{"formula": "cadmium metaborate", "sg": "Cccm, #66", "case": "under uniaxial strain of +1.6% in the [100] direction, other dimensions fixed", "xc": "DFT-r2SCAN", "total energy per atom referenced to zero strain [meV atom⁻¹]": 3.587, "uniaxial tensile stress (negative in compression) [GPa]": 7.623}
{"formula": "ordered Hf₀.₂₅Ti₀.₇₅P", "sg": "Pm-3m, #221", "xc": "PET-OMAD-S (machine-learned potential)", "softest optical mode frequency at q = 0 (negative if unstable) [cm⁻¹]": 69.76}
{"formula": "K4AuI2Cl", "sg": "P2/m", "xc": "r2SCAN+D3(BJ)-ATM+SOC", "volume per atom [Å^3/atom]": 38.1}
{"formula": "Bi₂Ni₂LaBa", "sg": "P-3m1, #164", "xc": "TPSS", "remark": "doubtful: it includes the strain energy of another functional's geometry", "formation energy [eV atom⁻¹]": -0.51}
{"formula": "InLaO", "sg": "P4/nmm, #129", "xc": "PBEsol+U", "electronic DOS in a window of about ±0.4 eV centered on the Fermi energy [states/eV per atom]": 0.427}
{"formula": "cubic boron nitride", "case": "+0.5% equibiaxial strain in (111)", "xc": "GFN1-xTB (tight binding)", "theoretical VBM–CBM gap [eV]": 9.63, "lab value": "unstrained BN (cubic, F-43m): band gap 6.0 eV"}
{"formula": "Ag₃Sc₂Ba", "sg": "P4/mmm, #123", "xc": "WC", "theoretical VBM–CBM gap [eV]": 0.00}
{"formula": "Sn₂Pb₂Se₂STe", "sg": "Cm, #8", "case": "+3% equibiaxial strain in (001)", "xc": "DFT-PBEsol", "total energy per atom referenced to zero strain [meV atom⁻¹]": 12.66, "avg. in-plane stress (+ = tension) [GPa]": 2.209}
{"formula": "TaPd2Cu", "sg": "I4/mmm", "xc": "rev-vdW-DF2", "electronic DOS in a window of about ±0.2 eV centered on the Fermi energy [states/eV per atom]": 0.529, "Fermi-surface average of vF [10⁵ m/s]": 2.701}
{"formula": "AlPt", "sg": "P4/nmm, #129", "xc": "DFT-PBEsol", "electronic DOS in a window of about ±0.2 eV centered on the Fermi energy [states/eV per atom]": 0.276, "Fermi-surface average of vF [10⁵ m/s]": 9.876, "isotropically averaged Drude plasma energy [eV]": 7.361, "unscreened plasma energy in the basal plane [eV]": 7.324, "Drude plasma frequency for light polarized along c [eV]": 7.436, "ρ0λ averaged over transport directions [10⁻¹⁶ Ω m²]": 9.697}
{"formula": "anticotunnite lithia", "case": "-1.2% equibiaxial strain in (001)", "xc": "r2SCAN+D3(BJ)-ATM", "remark": "without LO-TO splitting", "highest-frequency Γ mode without LO–TO splitting [cm⁻¹]": 707, "lab value": "unstrained Li2O (antifluorite, Fm-3m): highest zone-centre phonon 520 cm⁻¹ (powder, Raman spectroscopy)"}
{"formula": "NiRhCaSi₂", "sg": "I-4m2, #119", "case": "under uniaxial strain of +2.4% in the [110] direction, other dimensions fixed", "xc": "DFT-r2SCAN", "theoretical VBM–CBM gap [eV]": 0.00}